Simulation summary

Compound  Space group  Case  Method  Remark  Result  lab value
BaCdAs2O7  No. 2  -  PBEsol  -  cell parameter a 5.835 Å; b-axis lattice constant 7.335 Å; c-axis length 7.735 Å; volumetric mass density 5.266 g/cm^3; nearest-neighbor distance averaged over all atoms 1.840 Å; average nearest-neighbor distance around Ba (CN = 9) 2.847 Å  a = 5.811, b = 7.295, c = 7.72 Å (single crystal, single-crystal X-ray diffraction, on the paper's own axes)
beta-GaSe  P63/mmc  sheet, 1 layer  PBE+D3(BJ)  -  ΔHf -0.51 eV per atom  -
Li2Pd4ZnSn  No. 166  neutral palladium-on-zinc antisite defect (Pd_Zn), periodic cell with 32 atoms  PBEsol  -  near-Fermi-level density of states (DOS, window half-width ≈ 0.4 eV) 0.365 states/eV per atom  -
Zr3CN2  No. 164  neutral zirconium monovacancy (V_Zr) (next to 3 C and 3 N), periodic cell with 24 atoms  PBEsol  -  average nearest-neighbor outward relaxation at the defect site 0.099 Å; greatest distance moved by any host atom 0.128 Å  -
TiB  No. 62  (001)-oriented surface, 4.5 Å thick  LDA  -  γ_surf 3.47 J m⁻²  -
InGaSbBi  No. 160  -  optB88-vdW  -  near-Fermi-level density of states (DOS, window half-width ≈ 0.4 eV) 0.113 states/eV per atom  -
HfCoNiSi2  No. 12  substitutional gold on the cobalt site (Au_Co), 1/6 substitution  PBEsol  -  near-Fermi-level density of states (DOS, window half-width ≈ 0.4 eV) 0.600 states/eV per atom; degree of spin polarisation around EF -1.87 %; maximum local spin moment 0.340 μB  -
Cu2ZnSnSeS3  No. 1  -  PET-OMAD-S+D3(BJ) (machine-learned potential)  -  ΔHf -0.48 eV per atom  -
MnSnH3  No. 63  nanosheet, thickness of 2 layers  PBE+D3(BJ)  doubtful  near-Fermi-level density of states (DOS, window half-width ≈ 0.2 eV) 0.265 states/eV per atom  -
ScHf3Al12  No. 99  substitutional gallium on the aluminum site (Ga_Al) (site 7 of 8), 1/24 substitution  PBE  -  cell parameter a 4.006 Å; c-axis length 17.22 Å; avg. dopant–NN distance (12 neighbors) 2.936 Å; relative variation of the volume per atom -0.047 %  -
CdO  No. 216  neutral hydrogen at an interstitial site (H_i), periodic cell with 32 atoms  PBEsol  -  calculated gap between the highest occupied and lowest unoccupied levels 0.000 eV  -
PbCdSTe  No. 160  -  PBE  -  V/N 27.7 Å³/atom  -
In2Sc2GaAlN6  Cm  -  SevenNet-l3i5 (machine-learned potential)  -  ΔHf -0.82 eV per atom  -
NaCl-type SrO  -  -  HSE06@PBE  -  calculated direct band gap 5.057 eV  smallest direct gap 5.79 eV (NaCl type, single crystal, 2 K, direct gap at X point)
Ga2AlP2Sb  P3m1  -  HSE06  -  calculated largest Eg near the Fermi energy 0.562 eV; calculated gap between the highest occupied and lowest unoccupied levels 0.562 eV  -
HfO2  P42/nmc  (100) surface, 8.9 Å film  MACE-MPA-0+D3(BJ) (machine-learned potential)  -  γ_surf 1.79 J m⁻²  -